Simulation summary

Experiment gives Mo (Im-3m) a volume of 15.57 Å³/atom (diffraction).
Task: estimate the SCAN result for Mo (Fm-3m).
Answer: atomic volume 15.8 Å³ per atom

Q: What does GFN1-xTB (tight binding) give for GeSi2N4 (R3m) (+1.2% strain applied along the [1-100] axis)?
A: The atomic volume is 9.5 Å³ per atom.

Task: estimate the r²SCAN result for CoNi3V8 (Pm-3m).
Answer: magnetic moment 0.84 Bohr magnetons per atom

In the lab, unstrained RuGe (B20 cubic, P213) shows a band gap of 0.15 eV (ceramic, electrical resistivity).
Task: estimate the HSE06 result for B20 RuGe (P213) ((111) plane strained biaxially by -1%) (remark: doubtful: the step to a band edge, which was taken from another method's bands, may not hold here).
Answer: calculated min. direct gap 0.647 eV

Q: What does PET-OMAD-S (machine-learned potential) give for Ruddlesden-Popper barium orthoplumbate (remark: without LO-TO splitting)?
A: The maximum zone-center phonon frequency (no LO-TO splitting) is 548 cm^-1.

Q: What does WC give for Ge2Sc2Se5 (P-3m1)?
A: The hole conductivity effective mass (directional harmonic mean) is 0.704 m_e.

In the lab, Te (P3121) shows a volume of 33.99 Å³/atom (diffraction).
Q: What does PBE+D3 give for tellurium (Cmmm)?
A: The atomic volume is 31.8 Å³ per atom.

Task: estimate the optB88-vdW result for SnWSe4 (P2/m).
Answer: electronic density of states near the Fermi level (within about 0.2 eV) 0.343 states/eV per atom

Q: What does PBE give for HfZr2O6 (C2) (under uniaxial strain of -3% in the [001] direction, other dimensions fixed)?
A: The mean nearest-neighbour distance is 1.957 Å, the minimum first-shell distance around O is 1.956 Å and the d_max from O to its first coordination shell is 1.962 Å.

Q: What does HSE06@PBE give for Cs2MoNaF6 (Fm-3m)?
A: The magnetic moment is 0.30 Bohr magnetons per atom.

Q: What does r²SCAN give for HfMn6Ge6 (P6/mmm)?
A: The magnetic moment is 0.98 Bohr magnetons per atom.

Task: estimate the PBE result for YCd4BiO4 (P4/mmm).
Answer: bulk elastic modulus 69 GPa

Q: What does HSE06 give for ordered GeS0.5Te0.5 (Cm) (+2.4% strain applied along the [100] axis)?
A: The calculated band gap is 0.74 eV.

Q: What does r²SCAN give for KCo2In9 (P6/mmm) (+3% biaxial strain parallel to (10-10), zero out-of-plane strain)?
A: The mean nearest-neighbour distance is 2.826 Å, the minimum first-shell distance around K is 3.868 Å and the d_max from K to its first coordination shell is 4.511 Å.

In experiments on unstrained Si (4-layer polytype, P63/mmc), the highest zone-centre phonon is 516 cm⁻¹ (powder, Raman at room temperature).
Task: estimate the LDA result for hexagonal diamond Si (P63/mmc) (+3.6% biaxial strain in the (0001) plane, other dimensions held) (remark: without LO-TO splitting).
Answer: maximum zone-center phonon frequency (no LO-TO splitting) 483 cm^-1

Q: What does PBEsol give for TiTaAl2 (Pmmm) (under an applied pressure of 3 GPa)?
A: The electronic density of states near the Fermi level (within about 0.2 eV) is 0.641 states/eV per atom and the average electron speed at the Fermi level is 4.155 10⁵ m/s.